First-principles data

formula; space group; system; experiment; functional; calculated energy gap [eV]
Mo3WS12; P1, #1; -; -; RS-DDH+SOC; 1.56
K2PtP2; Cmcm, #63; -; -; hybrid DFT (HSE06); 1.31
Cd3Zn3SeTe5; P3m1, #156; external pressure of 1.5 GPa; -; DFT (r2SCAN); 0.76
NaAg2AlF6; Fm-3m; -; -; PBEsol+D3(BJ); 2.04
ScAgCuCd; F-43m, #216; -; -; DFT (r2SCAN); 0.00
Rh2O3(II)-type In2O3; -; +3% (010) biaxial strain, out-of-plane dimension fixed; unstrained In2O3 (cubic, Ia-3): band gap = 2.8 eV; hybrid DFT (HSE06); 2.08
α-WB; I4_1/amd, #141; -; band gap = 0 eV (a metal, no gap); HISS; 0.00
CrAu4; C2/m; +3% biaxial strain in the (001) plane; -; HISS; 0.00
Mg3ZnO4; Pmmm, #47; -; -; hybrid DFT (HSE06); 4.83
LiInO2; I41/amd; -; band gap = 4.0 eV (tetragonal, powder, UV-vis diffuse reflectance); SCAN+rVV10; 2.54
Ga2BAs3; I-4m2, #119; -; -; DFT (PBEsol); 0.49
RbNaMgO2; C2/c, #15; external pressure of 15 GPa; -; DFT (PBEsol); 3.71
TiNi2Al3; P-3m1, #164; -; -; hybrid DFT (HSE06); 0.00
Cs2CdBr; Cmcm, #63; -; -; hybrid DFT (HSE06); 0.00
MgHgZn3Te5; R3m; -; -; DFT (r2SCAN); 0.91
Ga7N2P4As; R3m, #160; -; -; hybrid DFT (HSE06); 0.00